r²SCAN predicts that monoclinic ScAl3O6 [Cm] (constrained to the ScGa3O6 lattice) has a calculated band gap E_g of 4.52 eV.
optB88-vdW gives trigonal Cd4S3Se [P3m1] (ε_biax = -1% in the (0001) plane) a calculated band gap E_g of 0.60 eV.
PBE predicts that Cu2InScO4 [P2/m] (on the lattice of Cu2InAlO4) has a calculated band gap E_g of 1.39 eV.
PBEsol predicts that monoclinic HfZrO4 (HZO) [P21] (constrained to the HfTiO4 lattice) has a calculated band gap E_g of 4.20 eV.
GLLB-SC predicts that orthorhombic Ga2AlN3 [Cmc21] (ε_biax = -2.4% in the (001) plane) has a calculated band gap E_g of 4.35 eV. In the lab, Ga2AlN3 (alloy, P63mc) shows a band gap of 4.09 eV (film, photoluminescence peak).
PBEsol predicts that tetragonal Ba3HfSn2O9 [P4/mmm] has a calculated band gap E_g of 1.58 eV.
SCAN gives SnO [Pmn21] a calculated band gap E_g of 1.72 eV. Measurements on SnO (P4/nmm) find a band gap of 0.7 eV (indirect, approximate).
HSE06@PBE predicts that monoclinic Ga5As4Sb [Cm] has a calculated band gap E_g of 0.86 eV.
HSE06@PBE predicts that a freestanding sheet of GaS (gallium(II) sulfide) has a calculated band gap E_g of 3.27 eV.
GW (G0W0 from PBE) gives rock salt sodium bromide [Fm-3m] (ε_biax = -3.6% in the (001) plane) a calculated band gap E_g of 6.90 eV. Experimentally, unstrained NaBr (Fm-3m) has a band gap of 7.1 eV.
r²SCAN predicts that rhombohedral InGaPAs [R3m] (remark: doubtful: the gap is so narrow that the bands may be crossed or inverted) has a calculated band gap E_g of 0.10 eV.
PBE gives EuBi2O4Br [P4/mmm] (-1.2% biaxial strain in the (001) plane) a calculated band gap E_g of 0.00 eV.
HSE06 predicts that orthorhombic La2Sc4InGaN8 [Cmmm] has a calculated band gap E_g of 1.01 eV.
PBE0 gives tetragonal Ca2ZrTiO6 [P4/mmm] a calculated band gap E_g of 4.74 eV.
LDA+U gives monoclinic Mg2InVO6 [Cc] a calculated band gap E_g of 2.27 eV.
LDA gives Al3B4N7 [Cm] (at 2 GPa) a calculated band gap E_g of 2.65 eV.
optB88-vdW gives trigonal MoSeTe [P3m1] (remark: doubtful: the gap is so narrow that the bands may be crossed or inverted) a calculated band gap E_g of 0.11 eV.
PBE gives Ta2VC2Si [I4mm] (on the lattice of Ta2NbC2Si) a calculated band gap E_g of 0.00 eV.
r²SCAN predicts that a freestanding sheet of ZnSn3O4 has a calculated band gap E_g of 2.94 eV.
HSE06 predicts that monoclinic Na4FeO3 [Cc] (FM state) has a calculated band gap E_g of 1.91 eV.
PBEsol gives CrN [I4/mmm] (+2.4% biaxial strain in the (001) plane, other dimensions held) a calculated band gap E_g of 0.00 eV.
PBE0 gives RbNaH2O2 [Pm] (+2% biaxial strain in the (001) plane) a calculated band gap E_g of 4.84 eV.
HSE06@PBE gives LiBiWO6 [Imma] (on the lattice of LiSbWO6) a calculated band gap E_g of 3.17 eV.
SCAN predicts that rhombohedral HgB2TiO6 [R-3] has a calculated band gap E_g of 2.56 eV.
LDA predicts that trigonal Mo2Se3Te [P-3m1] (P-3m1 atomic arrangement with 24% mixed pairs) has a calculated band gap E_g of 0.22 eV. In experiments on Mo2Se3Te (alloy, P63/mmc), the optical gap is 1.42 eV (1 layer, photoluminescence peak).
optB88-vdW predicts that monoclinic ZrTi6PtSi8 [Pm] (+1.5% axial strain in the [001] direction) has a calculated band gap E_g of 0.00 eV.
GW (G0W0 from LDA) gives zinc blende ZnS (-3.6% biaxial strain in (001), no Poisson relaxation) a calculated band gap E_g of 3.68 eV. When unstrained ZnS (sphalerite, F-43m) is measured, the band gap is 3.7 eV (0 K).
HSE03 gives monoclinic MgV2O6 (magnesium metavanadate) [C2/m] (under 8 GPa) a calculated band gap E_g of 3.59 eV.
GW (G0W0 from PBE) predicts that B3 aluminum arsenide has a calculated band gap E_g of 2.09 eV. Measurements on it find a band gap of 2.16 eV (cubic, indirect).
HSE06@PBE gives tetragonal BaPbSn2O6 [P4/mmm] a calculated band gap E_g of 2.36 eV.
LDA gives cubic Pb (lead) [Im-3m] a calculated band gap E_g of 0.00 eV. Experimentally, Pb (Fm-3m) has a band gap of 0 eV (a metal, no gap).
HSE06@PBE gives Rh2O3 [R-3c] (+0.8% biaxial strain in the (0001) plane) a calculated band gap E_g of 1.89 eV. As measured, unstrained Rh2O3 (I, R-3c) has a band gap of 1.4 eV.